Computed values

- Pb<sub>2</sub>HfSnO<sub>6</sub> (space group Pmm2): PBE computed band gap 2.25 eV
- LiI (lithium iodide) (space group I4/mmm): HSE06@PBE computed smallest direct gap 5.196 eV; vs lab value: LiI (Fm-3m): band gap = 6.0 eV
- glaserite-type K3NaSe2O8 (space group P-3m1), +1.5% uniaxial strain along [1-100]: PBEsol (remark: without LO-TO splitting) highest zone-center phonon 903 cm⁻¹
- RbKCa<sub>2</sub>F<sub>6</sub> (space group Fm-3m): r2SCAN (remark: doubtful) hole mass (harmonic mean over directions) 3.710 m_e
- BaTaO<sub>3</sub> (space group P6<sub>3</sub>/mmc): PBEsol volume 14.4 Å³ per atom
- Be<sub>15</sub>V<sub>6</sub>Ni<sub>8</sub> (space group Fm-3m): PBE formation energy -0.32 eV per atom
- Al2PAs (space group R3m): RPBE electron effective mass 0.33 electron masses
- InAlP<sub>2</sub> (space group P-4m2), uniaxial [001] strain of -0.5%: r2SCAN+rVV10 volume 22.7 Å³ per atom
- AgCd2CCl (space group Imma), Ima2 order: PBE volume 19.0 Å³ per atom
- Ru3Co2Ni (space group P4/mmm): r2SCAN computed band gap 0.00 eV
- Cu2WS4 (space group P-42m), -1.5% biaxial strain in the (001) plane: SCAN computed band gap 1.37 eV; vs lab value: Cu2WS4 (I-42m): optical gap = 2.1 eV (roughly, at an unstated temperature, by diffuse reflectance, on a powder)
- InP<sub>3</sub> (indium triphosphide) (space group R-3m): PET-OMat-S (machine-learned potential) formation energy -0.09 eV per atom
- CuPt-ordered In<sub>2</sub>AsSb, (10-10) in-plane biaxial strain of +1%: PBEsol lattice constant c 22.10 Å, density 5.566 g/cm³, mean distance to the nearest neighbour 2.696 Å, shortest distance from In to its first shell of neighbours 2.651 Å, longest distance from In to its first shell of neighbours 2.842 Å, strain normal to the (10-10) plane -0.785 %
- L12 Ni<sub>3</sub>Fe (space group Pm-3m): PBEsol magnetic moment 1.16 μB per atom; vs lab value: saturation moment per atom = 1.183 μB (magnetic induction)
- NaCuInGaO<sub>4</sub> (space group P3m1): PBE density of states at the Fermi level 0.158 states/eV per atom
- Sc5AlN6 (space group C2/m): r2SCAN mean distance from the Al site to its 6 nearest neighbours 2.159 Å
- Sn4Se3S5 (space group Cm), +2.25% biaxial strain in the (001) plane: PBE+D3(BJ) longest distance from Sn to its first shell of neighbours 2.731 Å, strain normal to the (001) plane -2.479 %
- Ge<sub>5</sub>Si<sub>9</sub> (space group R3m), (10-10) in-plane biaxial strain of -1.5%: PBE energy relative to the unstrained cell 5.551 meV/atom, mean in-plane stress, positive in tension -2.812 GPa
- YScTa<sub>2</sub>O<sub>8</sub> (space group P2): SevenNet-l3i5 (machine-learned potential) (remark: without LO-TO splitting) highest zone-center phonon 792 cm⁻¹
- α-magnesium bismuthide: PBE lattice constant a 4.714 Å, lattice constant c 7.419 Å, density 5.709 g/cm³, mean distance to the nearest neighbour 2.992 Å; vs lab value: a = 4.68, c = 7.42 Å (D5_2 type), density = 5.945 g/cm³ (298 K)
- Ag<sub>2</sub>GaAlO<sub>4</sub> (space group P-3m1): LDA formation energy -1.84 eV per atom
- PtSn<sub>2</sub>S<sub>6</sub> (space group P-3m1): LDA computed smallest direct gap 1.391 eV
- CoNiGeSi (space group P2<sub>1</sub>), biaxially strained by -1.5% in the (100) plane, cell otherwise fixed: MS2 density of states at the Fermi level 0.447 states/eV per atom
- CsCu2Br3 (space group Cmcm), +0.5% uniaxial strain along [010]: GLLB-SC electron effective mass 0.40 electron masses